Simulation summary

B1 yttrium monoarsenide
functional: r2SCAN+rVV10
formation energy: -1.8 eV atom⁻¹
observed: formation enthalpy = -324 kJ/mol, or -1.68 eV/atom (298 K, thermochemical tables)